{"compound": "platinum dialuminide", "system": "slab model of the (311) surface, about 7 Å thick, with In for the outermost Al", "method": "HSE06", "calculated band gap [eV]": 0.00}
{"compound": "(11-20)-oriented 2H-barium nickel trioxide surface", "system": "5.6 Å film", "method": "HSE06", "calculated band gap [eV]": 3.29}
{"compound": "BaGa2Ge2", "space_group": "I4/mmm", "system": "(100) surface, 4.5 Å film", "method": "WC", "calculated band gap [eV]": 0.00}
{"compound": "YAgCuIn", "space_group": "F-43m", "system": "(110) surface, 7.1 Å film", "method": "LDA", "calculated band gap [eV]": 0.00}
{"compound": "CaFAt", "space_group": "#129", "system": "ultrathin sheet, 2 layers", "method": "HSE06+D3", "calculated band gap [eV]": 4.03}
{"compound": "cadmium dichloride", "space_group": "#166", "system": "ultrathin sheet, 2 layers", "method": "rev-vdW-DF2", "calculated band gap [eV]": 3.61, "expt.": "bulk CdCl2 (R-3m): band gap = 6.4 eV (single crystal, near-normal-incidence reflectance)"}
{"compound": "(001)-oriented NbGe surface", "space_group": "#198", "system": "7.6 Å film", "method": "HSE06", "calculated band gap [eV]": 0.00}
{"compound": "YScVAsO8", "space_group": "I-4m2", "method": "WC", "calculated band gap [eV]": 3.30}
{"compound": "La2PdGa10", "system": "slab model of the (101) surface, about 13 Å thick (on the ordered crystal's own axes), with In for the outermost Ga", "method": "HSE06", "calculated band gap [eV]": 0.00}
{"compound": "(11-20)-oriented radium oxide surface", "space_group": "#194", "system": "11.6 Å film", "method": "TASK", "remark": "doubtful: the cell, or its vacuum, may be too small for this result", "calculated band gap [eV]": 1.34}
{"compound": "MgPb2S3", "space_group": "P-3m1", "system": "(11-20) surface, 12.0 Å film", "method": "HSE06", "remark": "doubtful: the cells may differ in a second way, such as a distortion that only some of them made, so their differences needn't come from the stated change", "calculated band gap [eV]": 2.23}
{"compound": "1T-zirconium disulphide", "space_group": "#164", "method": "HSE06+D3(BJ)", "calculated band gap [eV]": 1.68, "expt.": "band gap = 1.68 eV (C6, indirect)"}
{"compound": "In3Se2S2", "space_group": "#74", "method": "HSE06", "calculated band gap [eV]": 0.00}
{"compound": "(10-10)-oriented AgIn surface", "space_group": "#191", "system": "18.1 Å film", "method": "HSE06", "calculated band gap [eV]": 0.00}
{"compound": "(100)-oriented PdAg4Sn surface", "space_group": "#12", "system": "8.6 Å film", "method": "r2SCAN", "calculated band gap [eV]": 0.00}
{"compound": "Ir2In5", "system": "slab model of the (001) surface, about 11 Å thick", "method": "HISS", "calculated band gap [eV]": 0.00}